When SnCdS2 (Pm) (on the lattice of SnGeS2) is calculated with mBEEF, the calculated smallest direct gap is 1.023 eV.
When Sr4BaS5 (I4/mmm, no. 139) is calculated with HSE06, the calculated smallest direct gap is 3.330 eV, the hole mass (harmonic mean over directions) is 0.544 m_e, the shear modulus (Hill average) is 31.86 GPa, the Young's modulus (Hill average) is 78.70 GPa, the elastic constant C11 is 89.54 GPa and the elastic constant C12 is 39.45 GPa.
When SrSc2O4 (Ama2, no. 40) is calculated with DD-r²SCANH, the calculated smallest direct gap is 6.494 eV.
We ran DD-RSH-CAM on BeAg2TiSe4 (I-42m, no. 121) and found that its calculated smallest direct gap is 2.324 eV.
As measured, N2 (Pa-3) has an optical gap of 8.5 eV (film, 6 K, VUV absorption). When alpha-nitrogen (N) (at p = 4.5 GPa) is calculated with HSE06+D3, the calculated smallest direct gap is 8.905 eV.
In experiments on unstrained ScNbO4 (monoclinic wolframite-type, P2/c), the band gap is 4.8 eV (powder, UV-vis diffuse reflectance). When wolframite-type ScNbO4 (-2% [001] uniaxial strain) is calculated with r2SCAN, the calculated smallest direct gap is 4.123 eV.
As measured, MgGeN2 (Pna21) has a band gap of 4.28 eV (film, optical transmittance). We ran PBE0 on MgGeN2 (P3m1, no. 156) (-3% [0001] uniaxial strain) and found that its calculated smallest direct gap is 2.173 eV.
When chalcopyrite CuBSe2 (I-42d) is calculated with HSE06, the calculated smallest direct gap is 2.414 eV.
When Rb2Li2ZnCdSe4 (C222, no. 21) is calculated with DD-PBE0, the calculated smallest direct gap is 3.133 eV.
We ran PBEsol on RbIrSe2 (R-3m) (on the lattice of KIrSe2) and found that its calculated smallest direct gap is 1.097 eV.
Measurements on Cd0.25Zn0.75S (alloy, P63mc) find a band gap of 3.2 eV (film, optical absorption). When CdZn3S4 (Amm2) (on the lattice of MgZn3S4) is calculated with r²SCAN-L, the calculated smallest direct gap is 2.033 eV.
We ran rVV10 on BaBi2O4 (C2/m, no. 12) ((100) biaxial strain, ε = +1.2%) and found that its calculated smallest direct gap is 2.287 eV.
When Rb2ZnO2 (Ibam, no. 72) is calculated with PBEsol, the calculated smallest direct gap is 2.053 eV.
When FrKF2 (R-3m, no. 166) ((0001) biaxial strain, ε = -3.6%) is calculated with M11-L, the calculated smallest direct gap is 5.815 eV.
When antiperovskite Mg3NBi (at p = 10 GPa) is calculated with PBEsol, the calculated smallest direct gap is 0.937 eV.
We ran r²SCAN+D3(BJ) on LiInSeTe (R3m, no. 160) and found that its calculated smallest direct gap is 1.410 eV.